Simulation summary

| Compound | Space group | System | measured | Method | Result |
|---|---|---|---|---|---|
| Sc$_3$Ge$_4$ | Cmcm | - | - | DFT (r2SCAN) | density of electronic states g(E) within roughly 0.4 eV on either side of the Fermi level 0.327 states/eV per atom |
| alpha-Zn$_3$P$_2$ | P4$_2$/nmc | +2.4% strain applied along the [001] axis | - | DFT (r2SCAN) | mean transverse normal strain -0.690 % |
| C$_8$H$_6$O$_4$ | P$\bar{1}$ | pressure: 1 GPa | C8H6O4 (P-1) at ambient pressure: volume 9.85 Å³/atom (298 K, diffraction) | PET-OMAD-S+D3(BJ) (machine-learned potential) | average volume per atom 8.6 Å^3/atom |
| Y$_3$Ni$_2$Cu$_3$ | P$\bar{6}$2m | - | - | MACE-MPA-0 (machine-learned potential) | average volume per atom 18.7 Å^3/atom |
| MgFeIrSn | F$\bar{4}$3m | - | - | DFT (r2SCAN) | E$_f$ -0.05 eV per atom |
| Ca$_3$Au$_2$Cd$_2$Sb$_4$ | P$\bar{3}$m1 | same cell size and shape as Ca$_3$Au$_2$Zn$_2$Sb$_4$ | - | DFT (r2SCAN) | calculated bandgap energy 0.00 eV |
| Y$_3$Pd$_3$Al$_2$Cd | Amm2 | - | - | PET-OMat-S (machine-learned potential) | E$_f$ -0.83 eV per atom |
| TaMnSe$_5$ | P2$_1$/m | AFM, alternating (010) planes | - | hybrid DFT (HSE06) | magnetic moment 0.00 Bohr magnetons per atom |
| Ti2Cu3 | I4/mmm | +0.75% shear strain between [001] and [100] | - | hybrid DFT (HSE06) | density of electronic states g(E) within roughly 0.2 eV on either side of the Fermi level 0.407 states/eV per atom; spin polarization near the Fermi level -13.77 %; maximum site-projected spin moment 0.615 μB |
| CeY$_3$Rh$_4$P$_4$ | C2 | (001) biaxial strain, ε = +2% | - | DFT (PBEsol) | average volume per atom 18.5 Å^3/atom |
| hexagonal La$_2$O$_2$S | - | -2% strain applied along the [1$\bar{1}$00] axis | - | CHGNet 0.3.0 (machine-learned potential) | strain energy 1.533 meV atom⁻¹; uniaxial stress (+ tensile, − compressive) -1.220 GPa |
| CaSn$_2$S$_3$ | P$\bar{3}$m1 | pressure: 1.5 GPa | - | DFT (LDA) | photon energy at which the absorption coefficient reaches 10 μm⁻¹ 1.800 eV; optical reflectivity at a wavelength of 589 nm 42.02 %; real refractive index (589 nm) 4.529; imaginary part of the refractive index at 589 nm 0.821; real refractive index (193 nm) 1.040; imaginary part of the refractive index at 193 nm 1.892 |